DFT results

formula  symmetry  system  experiment  method  result
CaBiSe2F  P4/nmm  -  -  DFT (PBEsol)  calculated direct band gap 0.608 eV
Li2MgCdSb2  P-4m2  -  -  sX-LDA  calculated direct band gap 1.298 eV; hole conductivity effective mass (directional harmonic mean) 0.203 mₑ
orthorhombic Bi2Se3  Pnma  +2.25% shear strain between [010] and [001]  Bi2Se3 (layered, ambient-pressure phase, R-3m): band gap 0.16 eV (optical)  DFT (PBEsol)  calculated direct band gap 0.907 eV
Pb5STe4  R-3m  -  -  HSE06 hybrid DFT  calculated direct band gap 1.080 eV; hole conductivity effective mass (directional harmonic mean) 0.142 mₑ
Sc2CuAgO4  C2/m  at a pressure of 1.5 GPa  -  N12  calculated direct band gap 2.518 eV
Sc2TaNbO8  Pnc2  -  -  HSE06 hybrid DFT  calculated direct band gap 4.613 eV
carbon disulfide  Cmce  ε_biax = +1.5% in the (010) plane  -  DSH  calculated direct band gap 6.059 eV
S  C2/c  at 4 GPa  -  r²SCAN+D3(BJ)  calculated direct band gap 2.234 eV
sulvanite-type copper vanadium selenide  -  P-43m before relaxation  -  r2SCAN meta-GGA  calculated direct band gap 1.346 eV
Hf2SnSSe5  P3m1  -2% biaxial strain in the (0001) plane  -  r²SCAN0  calculated direct band gap 2.619 eV
SrGeBr6  Fm-3m  -  -  HSE12  calculated direct band gap 1.719 eV
In2GaB2N5  R3m  -  -  HSE06 hybrid DFT  calculated direct band gap 1.584 eV
C3H6N10Se3  P1  at a pressure of 2 GPa  -  MS-B86bl  calculated direct band gap 0.544 eV
Ga2AlAs3  Cm  -  -  DFT (PBEsol)  calculated direct band gap 0.722 eV
CsS3F  R3m  -  -  HSE06 hybrid DFT  calculated direct band gap 3.004 eV
Ca3PbSn2O9  P-3m1  -  -  r2SCAN meta-GGA  calculated direct band gap 1.358 eV
pyrite-type GeN2  Pa-3  -3% uniaxial strain along [111]  -  GW (G₀W₀@r²SCAN)  calculated direct band gap 4.909 eV; median energy of optical excitations 10.49 eV
C4H5N3O2  P1  +3% uniaxial strain along [100], other dimensions held  -  r²SCAN+rVV10  calculated direct band gap 2.420 eV
ScInS3  P2/m  -  -  HSE06 hybrid DFT  calculated direct band gap 1.716 eV; hole conductivity effective mass (directional harmonic mean) 1.278 mₑ
CS14  R-3m  at a pressure of 0.5 GPa  -  rVV10  calculated direct band gap 2.208 eV
stannite-type Cu2CdGeTe4  -  ε_biax = +2.4% in the (001) plane  -  B3LYP  calculated direct band gap 0.818 eV
SrPbMgH6  P3m1  applied [0001]–[1-100] shear of +2.4%  -  r2SCAN meta-GGA  calculated direct band gap 2.600 eV
cesium hexafluorotantalate  R-3  -  -  DD-r²SCANH  calculated direct band gap 13.05 eV
stannite-type CuMn2InSe4  I-42m  +1% uniaxial strain along [110]  -  HSE06 hybrid DFT  calculated direct band gap 1.873 eV; hole conductivity effective mass (directional harmonic mean) 0.721 mₑ; largest single-site spin moment (m_max) 4.514 μ_B; total energy per atom referenced to zero strain 0.423 meV atom⁻¹; tension-positive uniaxial stress 0.519 GPa